Calculated properties

Task: estimate the HSE06 result for monoclinic Pm32PN31 (space group Cm, No. 8) (remark: 4f levels left out).
Answer: computed band gap 0.74 eV

Task: estimate the HSE06 result for V2TeO7 (space group P213).
Answer: computed band gap 2.44 eV

Task: estimate the DD-r2SCANH with spin-orbit coupling result for tetragonal Ba7I2F12 (space group I4/mmm, No. 139).
Answer: computed band gap 6.52 eV

Task: estimate the HSE06+D3 result for tetragonal ordered In0.5Al0.5P (space group I-42d, No. 122).
Answer: computed band gap 2.29 eV
In the lab, In0.5Al0.5P (alloy, F-43m) shows a smallest direct gap of 2.69 eV (film, 5 K).